Calculated properties

## Ba2Mg(BO3)2 (R-3m)
r2SCAN results
shear modulus G: 28 GPa
Young modulus: 76 GPa

## TlAgCd2Se4 (Cm)
HSE06 results
calculated band gap: 0.09 eV

## technetium tetrachloride (Pbca)
r2SCAN+rVV10 results
net magnetic moment μ: 0.00 μB/atom

## MnO(OH)·H2O (P21), double counting: following, kelvin: 600
PBEsol+DMFT at 600 K, paramagnetic results
DMFT bandgap Eg in the PM phase: 2.2 eV
maximum persistent local moment μ_loc (one Cartesian component, paramagnetic DMFT): 3.9 Bohr magnetons
largest equal-time local moment along one axis in DMFT: 3.98 Bohr magnetons

## Cs4SrSn3Se9 (R3)
r2SCAN+rVV10 results
crystallographic density Dx: 4.72 g/cm3
decomposition energy (negative if stable): -14 meV per atom
cohesive energy: 3.50 eV atom⁻¹

## NaTl2BiF6 (Fm-3m)
r2SCAN+rVV10 results
net magnetic moment μ: 0.00 μB/atom

## yttrium metaborate (C2), spin-unpolarized
r2SCAN results
volume: 11.8 Å³ per atom

## Rb3Pt2Sc3S10 (Cm)
r2SCAN+rVV10 results
crystallographic density Dx: 4.05 g/cm3
decomposition energy (negative if stable): 29 meV per atom
cohesive energy: 4.70 eV atom⁻¹

## diiodine hexaoxide (P-1)
r2SCAN+D4 results
crystallographic density Dx: 5.36 g/cm3
decomposition energy (negative if stable): 116 meV per atom

## LuNi2 Laves phase
r2SCAN results
net magnetic moment μ: 0.00 μB/atom

## V2Fe4ZnGe (P4/mmm)
r2SCAN results
net magnetic moment μ: 0.00 μB/atom

## MnFeCl6 (P31)
r2SCAN+U+rVV10 results
volume: 21.2 Å³ per atom

## Li2CaTa2O7 (Cmcm)
r2SCAN results
calculated band gap: 3.13 eV

## Pd2PtCu (P4/nmm)
r2SCAN results
remark: the magnetic order is undecided
largest atom-resolved magnetic moment: 0.19 Bohr magnetons
saturation magnetisation μ_0M_s: 0.11 T
spin polarization ratio at the Fermi energy (absolute value): 33 %
FM stabilisation energy against the most favourable competing order: 0.9 meV per magnetic atom

## Ta3Os3BeSi2 (P-62m)
r2SCAN results
crystallographic density Dx: 15.57 g/cm3
cohesive energy: 7.33 eV atom⁻¹
density of states at the Fermi level: 0.323 per eV per atom

## åkermanite (dicalcium magnesium disilicate)
HSE06 results
calculated smallest valence-to-conduction band separation at the same k-point: 6.75 eV
crystallographic density Dx: 2.95 g/cm3
experimental value: density 2.94 g/cm³ (åkermanite)

## CsFeCl3F (Pmma)
r2SCAN+U results
net magnetic moment μ: 0.00 μB/atom

## LiGdO2 (P2_1/c)
HSE06 results
volume: 11.5 Å³ per atom

## K2NiAlF6 (I4/mmm)
r2SCAN+U results
volume: 13.5 Å³ per atom

## SiHBr3 (Pnma)
r2SCAN+D4 results
crystallographic density Dx: 3.03 g/cm3
decomposition energy (negative if stable): -6 meV per atom

## Ca2CdSnS4 (I4/mmm)
vdW-DF-cx results
crystallographic density Dx: 4.09 g/cm3
decomposition energy (negative if stable): 37 meV per atom
density of states at the Fermi level: 0.06 per eV per atom

## RbCuTe (P6_3/mmc)
HSE06 results
calculated smallest valence-to-conduction band separation at the same k-point: 1.59 eV

## Hg3Te2Se (C2)
r2SCAN+rVV10 results
net magnetic moment μ: 0.00 μB/atom

## K3Cu2F7 (I4/mmm)
r2SCAN results
volume: 14.2 Å³ per atom
experimental value: volume 14.77 Å³/atom (diffraction)